HSE06 predicts that CaLaIrRuSn2 (Pmm2) has a calculated electronic band gap of 0.00 eV.
SCAN gives MgH2 (Fm-3m) (remark: doubtful: it includes the strain energy of another functional's geometry) an energy relative to the rutile phase of 110.4 meV atom⁻¹.
r2SCAN gives PtNiCuAl3 (P3m1) (+1.2% uniaxial strain along [1-100]) a mean strain normal to the load axis of -0.444 %.
PET-OMat-S (machine-learned potential) predicts that Sc$_{3}$RuGaAl$_{2}$Ge$_{2}$ (Amm2) has a wavenumber of the lowest-lying optical phonon at the Brillouin zone centre (negative if imaginary) of 129.0 cm-1.
CHGNet 0.3.0 (machine-learned potential) predicts that BaCoCu$_{2}$O$_{4}$ (P4/mmm) has a G$_{Hill}$ of 24.10 GPa, a polycrystalline Young's modulus (Hill) of 64.11 GPa, a C$_{11}$ of 189.0 GPa, a C$_{12}$ of 91.87 GPa, a C$_{13}$ of 28.43 GPa and a C$_{33}$ of 48.33 GPa.
HSE06 predicts that In$_{3}$AlPAs$_{3}$ (R3m) ([1$\bar{1}$00] axis strained by +3%, remaining dimensions unchanged) has a calculated electronic band gap of 0.80 eV.
PBEsol gives Zr2TaRu6Zn3 (Cmmm) (remark: without LO-TO splitting) a highest Γ-point phonon frequency of 238 cm-1.
PBEsol predicts that La$_{2}$PdCuGe$_{2}$ (P$\bar{6}$m2) has a wavenumber of the lowest-lying optical phonon at the Brillouin zone centre (negative if imaginary) of 23.01 cm-1.
PET-OMat-S (machine-learned potential) predicts that rutile SnO2 (P42/mnm) (+2.4% biaxial strain in the (110) plane) has a lattice thermal conductivity (κ$_{xx}$ + κ$_{yy}$ + κ$_{zz}$)/3 at 300 K of 24.94 W m-1 K-1, a lattice thermal conductivity perpendicular to the c axis at 300 K of 21.33 W m-1 K-1, a lattice thermal conductivity parallel to c (300 K) of 32.16 W m-1 K-1 and a lattice thermal conductivity (κ$_{xx}$ + κ$_{yy}$ + κ$_{zz}$)/3 at 300 K with one isotope per element of 25.88 W m-1 K-1. In experiments on unstrained SnO2 (P42/mnm), the thermal conductivity is 0.311 W/(cm K) (ceramic, 315 K, 98 wt% SnO2, bulk density 6.5 g/cm3). In experiments on unstrained SnO2 (rutile, P42/mnm), the thermal conductivity is 55 W/(m K) (in the basal plane). In experiments on unstrained SnO2 (tetragonal, P42/mnm), the thermal conductivity is 51.4 W/(m K) (single crystal, along c, 298 K, laser flash).
PET-OMAD-S (machine-learned potential) predicts that LaLuNb$_{2}$S$_{8}$ (I$\bar{4}$) has a ΔH$_{f}$ of -1.17 eV/atom.
MACE-MPA-0 (machine-learned potential) gives TiTaCd$_{2}$ (P4/mmm) a wavenumber of the lowest-lying optical phonon at the Brillouin zone centre (negative if imaginary) of 80.23 cm-1.
HSE06 gives Ta$_{3}$GeC (Cmcm) a calculated electronic band gap of 0.00 eV.
r2SCAN gives CaMg$_{5}$As$_{4}$ (P$\bar{3}$m1) ((10$\bar{1}$0) in-plane biaxial strain of -1.5%) a cell volume per atom of 21.8 Å³/atom.
PET-OMat-S (machine-learned potential) gives SrAuBi (P$\bar{6}$m2) a cell volume per atom of 31.3 Å³/atom. Measurements on SrAuBi (P63/mmc) find a volume of 28.80 Å³/atom (diffraction).
PET-MAD-S 1.6 (machine-learned potential) gives LuInSe$_{2}$ (R3m) ((0001) in-plane biaxial strain of +0.5%) (remark: without LO-TO splitting) a highest Γ-point phonon frequency of 165 cm-1.
PBEsol gives CaAuGe (P6$_{3}$/mmc) (keeping the CaPtGe lattice) a near-Fermi-level density of states (DOS, window half-width ≈ 0.2 eV) of 0.644 states/eV per atom, an unscreened plasma energy averaged over polarisation directions of 5.417 eV, a ħω_p,ab of 5.208 eV, a Drude plasma energy ħω_p along the c axis of 5.811 eV, a ρ × λ (directional average) of 10.91 10⁻¹⁶ Ω m² and a ρ$_{0λ}$ within the basal plane of 12.95 10⁻¹⁶ Ω m².
rVV10 gives TcNiPdSe$_{6}$ (P312) a cell volume per atom of 20.9 Å³/atom.
PBEsol gives AuCu$_{2}$VSe$_{4}$ (P$\bar{4}$2m) a hole eff. mass (directional harmonic avg.) of 0.467 m₀, a G$_{Hill}$ of 20.46 GPa, a polycrystalline Young's modulus (Hill) of 52.35 GPa, a C$_{11}$ of 74.41 GPa and a C$_{12}$ of 19.97 GPa.
r2SCAN predicts that PtPd$_{3}$ (Cmmm) (remark: without LO-TO splitting) has a highest Γ-point phonon frequency of 228 cm-1.
r²SCAN+D3(BJ) predicts that KRbCdFCl$_{3}$ (Imm2) has a cell volume per atom of 26.3 Å³/atom.
WC predicts that NbV$_{2}$Zn$_{3}$ (C2/m) (keeping the NbV$_{2}$Al$_{3}$ lattice) has a near-Fermi-level density of states (DOS, window half-width ≈ 0.2 eV) of 0.817 states/eV per atom.
r²SCAN+SOC predicts that MgTiIrGa (F-43m) (+2% uniaxial strain along [111]) has a calculated minimum direct band gap of 1.248 eV.
LDA predicts that Ti$_{4}$C (I4$_{1}$/amd) has a near-Fermi-level density of states (DOS, window half-width ≈ 0.2 eV) of 1.203 states/eV per atom.
PBEsol gives CoIn$_{2}$ (P4/mmm) a C$_{13}$ of 65.52 GPa, a C$_{33}$ of 224.2 GPa, a C$_{44}$ of 42.90 GPa, a Poisson's ratio (Voigt–Reuss–Hill average) of 0.281, a longitudinal sound speed in the polycrystalline material of 4.528 km/s and a transverse elastic wave velocity in the polycrystal of 2.497 km/s.